{"formula": "monoclinic Ba₂H₂BrCl₃", "sg": "Pm, no. 6", "xc": "DFT-PBEsol", "S-wave velocity of the polycrystalline material [km/s]": 1.727, "Debye temperature ΘD from the average sound velocity [K]": 197.9}
{"formula": "trigonal Hf₄TaSe₅Te₅", "sg": "P3m1, no. 156", "case": "point defect Bi_Hf (site 4 of 4), substitution level 1/12", "xc": "r2SCAN+D3(BJ)", "density of electronic states g(E) within roughly 0.4 eV on either side of the Fermi level [states/eV per atom]": 0.280}
{"formula": "YAgSe2", "sg": "P-421m", "case": "(001) surface, 8.6 Å film", "xc": "DFT-HSE06", "surface energy σ [J m-2]": 0.42}
{"formula": "monoclinic B₃AlNAsP₂", "sg": "Pm, no. 6", "xc": "MACE-MPA-0 (machine-learned potential)", "volume per atom [Å³ per atom]": 12.3}
{"formula": "tetragonal NbMo₄ (100) surface", "sg": "I4/m, no. 87", "case": "7.1 Å thick film", "xc": "HISS", "density of electronic states g(E) within roughly 0.2 eV on either side of the Fermi level [states/eV per atom]": 0.711}
{"formula": "tetragonal Ba₂YO₃F (100) surface", "sg": "P4/nmm, no. 129", "case": "8.7 Å thick film", "xc": "HSE12s", "ionisation energy [eV]": 4.71}
{"formula": "orthorhombic Mg₂PdO₄", "sg": "Cmmm, no. 65", "case": "point defect Cu_Pd, substitution level 1/4", "xc": "OFR2", "remark": "doubtful: it includes the strain energy of another functional's geometry", "substitution energy E_sub [eV]": 0.78}
{"formula": "orthorhombic Mn₆Co₅Pt", "sg": "Immm, no. 71", "xc": "DFT-r2SCAN", "magnetization M [Bohr magnetons per atom]": 2.10}
{"formula": "rhombohedral Ru₆Pt (11-20) surface", "sg": "R-3m, no. 166", "case": "4.0 Å thick film", "xc": "PET-OMAD-S (machine-learned potential)", "surface energy σ [J m-2]": 3.05}
{"formula": "cubic Y₃GaO", "sg": "Pm-3m, no. 221", "case": "point defect Ga_Y⁰, 40-atom supercell", "xc": "DFT-HSE06", "density of electronic states g(E) within roughly 0.4 eV on either side of the Fermi level [states/eV per atom]": 0.493}
{"formula": "MgMnVP2O8F2", "sg": "P-1", "xc": "revPBE0", "remark": "doubtful", "calculated largest energy gap near the Fermi level [eV]": 1.633}
{"formula": "Li2ZnSi", "sg": "P-3m1", "case": "Ga substituting for Zn, 1 in 18", "xc": "DFT-PBEsol", "remark": "doubtful", "substitution energy E_sub [eV]": 0.12}
{"formula": "tetragonal CrRu₂Zn (110) surface", "sg": "P4/mmm, no. 123", "case": "4.1 Å thick film", "xc": "HISS", "remark": "doubtful", "workfunction [eV]": 4.76}
{"formula": "BaPd2InGe", "sg": "P4/nmm", "case": "(100) surface, 9.0 Å film", "xc": "DFT-HSE06", "remark": "doubtful", "density of electronic states g(E) within roughly 0.2 eV on either side of the Fermi level [states/eV per atom]": 0.609}
{"formula": "CaLaPdAu", "sg": "F-43m", "case": "(110) surface, 7.6 Å film", "xc": "DFT-r2SCAN", "density of electronic states g(E) within roughly 0.2 eV on either side of the Fermi level [states/eV per atom]": 0.727}
{"formula": "hexagonal SrCu₂Sn (10-10) surface", "sg": "P6₃/mmc, no. 194", "case": "7.6 Å thick film", "xc": "DFT (LDA)", "calculated energy gap [eV]": 0.00}
{"formula": "rhombohedral TaBSe", "sg": "R-3m, no. 166", "case": "isolated sheet, 1 layer thick", "xc": "r2SCAN+D3(BJ)", "density of electronic states g(E) within roughly 0.2 eV on either side of the Fermi level [states/eV per atom]": 0.181}
{"formula": "orthorhombic TaCuGe", "sg": "Pnma, no. 62", "xc": "DFT-HSE06", "density of electronic states g(E) within roughly 0.4 eV on either side of the Fermi level [states/eV per atom]": 0.153}
{"formula": "rhombohedral MgCo₄Ga₃", "sg": "R-3m, no. 166", "xc": "DFT-r2SCAN", "remark": "without LO-TO splitting", "highest phonon wavenumber at q = 0 (without LO–TO splitting) [cm-1]": 366}
{"formula": "rhombohedral Sb₃AsAg₄Se₈", "sg": "R-3m, no. 166", "xc": "DFT (LDA)", "calculated energy gap [eV]": 0.00}
{"formula": "tetragonal plutonium oxychloride", "sg": "P4/nmm, no. 129", "xc": "MACE-MPA-0 (machine-learned potential)", "volume per atom [Å³ per atom]": 18.2, "experimental value": "volume 18.22 Å³/atom (diffraction)"}
{"formula": "famatinite-type Cu₃SbSe₄", "case": "point defect Re_Sb, substitution level 1/4", "xc": "r2SCAN+D3(BJ)-ATM", "substitution energy E_sub [eV]": 0.92}
{"formula": "hexagonal Zr₆SnBi₂", "sg": "P-62m, no. 189", "xc": "MACE-MPA-0 (machine-learned potential)", "compression modulus [GPa]": 102}
{"formula": "alpha-molybdenum diboride", "sg": "P6/mmm, no. 191", "case": "point defect Ga_Mo, substitution level 1/8", "xc": "DFT-r2SCAN", "density of electronic states g(E) within roughly 0.4 eV on either side of the Fermi level [states/eV per atom]": 0.445}
{"formula": "tetragonal Ti₅Co₃Al₂", "sg": "P4/mmm, no. 123", "xc": "BEEF-vdW", "remark": "doubtful: it includes the strain energy of another functional's geometry", "heat of formation [eV/atom]": -0.36}
{"formula": "orthorhombic TiNb₂WAl₁₂", "sg": "Cmm2, no. 35", "case": "point defect v_Nb⁰ (site 2 of 2), 48-atom cell, chemical potentials of the pure elements", "xc": "DFT-r2SCAN", "E_form [eV]": 2.73}
{"formula": "CaNi4Sn2", "sg": "I4/mcm", "case": "(101) surface, 8.1 Å film", "xc": "r2SCAN+rVV10+SOC", "workfunction [eV]": 4.02}
{"formula": "NiCu", "sg": "I41/amd", "xc": "PET-OMat-S (machine-learned potential)", "heat of formation [eV/atom]": 0.03}
{"formula": "tetragonal Ti₄CoSn", "sg": "P4/mcc, no. 124", "xc": "DFT-PBEsol", "compression modulus [GPa]": 126}
{"formula": "orthorhombic WTiV₂O₈", "sg": "Cmmm, no. 65", "case": "point defect Ta_V, substitution level 1/4", "xc": "DFT-HSE06", "density of electronic states g(E) within roughly 0.4 eV on either side of the Fermi level [states/eV per atom]": 0.009, "net spin magnetization integrated over the cell [μB]": 6, "largest local spin magnetic moment μ_spin [μB]": 1.640}
{"formula": "orthorhombic ordered Mg₀.₅Hg₀.₅S (010) surface", "sg": "Pmc2₁, no. 26", "case": "14.0 Å thick film", "xc": "HSEsol", "E_vac − E_CBM [eV]": 4.51}
{"formula": "monoclinic InGa₃Al₂N₆", "sg": "P2, no. 3", "case": "point defect v_Ga⁰ (site 2 of 2), 24-atom cell, chemical potentials of the pure elements", "xc": "DFT-PBEsol", "remark": "doubtful: it relaxed to a cell whose proportions differ from the given one's by over 8%", "E_form [eV]": 7.43}